Calculated properties

[Stillinger-Weber (force field)] Cd4Se5TeZn2 [P3m1, #156], at 1.5 GPa (remark: without LO-TO splitting): top optical phonon = 319 cm⁻¹
[r²SCAN+D3(BJ)] AgNa2NbO4 [I-42m, #121] (remark: without LO-TO splitting): top optical phonon = 812 cm⁻¹
[MACE-MPA-0 (machine-learned potential)] Sn5SSe2Te2 [I4mm] (remark: without LO-TO splitting): top optical phonon = 199 cm⁻¹
[r2SCAN] In7P6Sb [R3m, #160] (remark: without LO-TO splitting): top optical phonon = 329 cm⁻¹
[r2SCAN] Mg3ScY2 [P4/mmm, #123] (remark: without LO-TO splitting): top optical phonon = 247 cm⁻¹
[PBEsol] Cr4GaNiS8 [F-43m, #216] (remark: without LO-TO splitting): top optical phonon = 411 cm⁻¹
[r2SCAN] NiTa [P4/nmm, #129], +1.5% biaxial strain in the (001) plane, other dimensions held (remark: without LO-TO splitting): top optical phonon = 215 cm⁻¹
[LDA] BaSn2S3 [I4/mmm] (remark: without LO-TO splitting): top optical phonon = 232 cm⁻¹
[HSE06] Mg2Sr [Fd-3m, #227] (remark: without LO-TO splitting): top optical phonon = 235 cm⁻¹
[r2SCAN] ordered Cs0.5RbNa1.5P [R-3m, #166] (remark: without LO-TO splitting): top optical phonon = 309 cm⁻¹
[PET-OMat-S (machine-learned potential)] Ir7Ga [Fm-3m] (remark: without LO-TO splitting): top optical phonon = 208 cm⁻¹
[HSE06+D3] Br2H5N [Imm2, #44], on the lattice of H5NCl2 (remark: without LO-TO splitting): top optical phonon = 3341 cm⁻¹
[PET-OMat-S+D3(BJ) (machine-learned potential)] ordered In0.4Al0.6N [I-4m2, #119], on the lattice of In2Ga3N5 (remark: without LO-TO splitting): top optical phonon = 700 cm⁻¹
[PET-OMat-S (machine-learned potential)] monoclinic Cu2GeS3, +1.5% biaxial strain in the (010) plane, other dimensions held (remark: without LO-TO splitting): top optical phonon = 359 cm⁻¹
[PBEsol] Heusler Co2MnSi [Fm-3m, #225], +1.5% biaxial strain in the (110) plane (remark: without LO-TO splitting): top optical phonon = 333 cm⁻¹
[PBEsol] Al4SrY [F-43m, #216], +0.5% biaxial strain in the (110) plane (remark: without LO-TO splitting): top optical phonon = 351 cm⁻¹
[PBEsol] MgTiF6 [Fm-3m] (remark: without LO-TO splitting): top optical phonon = 666 cm⁻¹
[PET-OMAD-S (machine-learned potential)] Cs2H6Si [Fm-3m, #225] (remark: without LO-TO splitting): top optical phonon = 1735 cm⁻¹
[r2SCAN] NaCl-type GaTe, -3% uniaxial strain along [111] (remark: without LO-TO splitting): top optical phonon = 85 cm⁻¹ [experiment: unstrained GaTe (monoclinic, C2/m): highest zone-centre phonon = 283.8 cm⁻¹ (angle-resolved polarized Raman)]
[r²SCAN+D3(BJ)] ordered Ga0.25Al0.75N [R3m, #160], on the lattice of InAl3N4 (remark: without LO-TO splitting): top optical phonon = 766 cm⁻¹
[r2SCAN] Mn2FeSn [F-43m] (remark: doubtful: the result may have an error that comes from the set-up or the analysis; without LO-TO splitting): top optical phonon = 171 cm⁻¹
[r2SCAN] AgCl4Li3 [I-42m, #121] (remark: without LO-TO splitting): top optical phonon = 376 cm⁻¹
[PBEsol] FeGeK2Te4 [I-42m, #121], +0.5% uniaxial strain along [001] (remark: without LO-TO splitting): top optical phonon = 242 cm⁻¹
[PBEsol] ordered MgPbS0.5Se1.5 [P3m1, #156], on the lattice of Mg2Hg2SSe3 (remark: without LO-TO splitting): top optical phonon = 399 cm⁻¹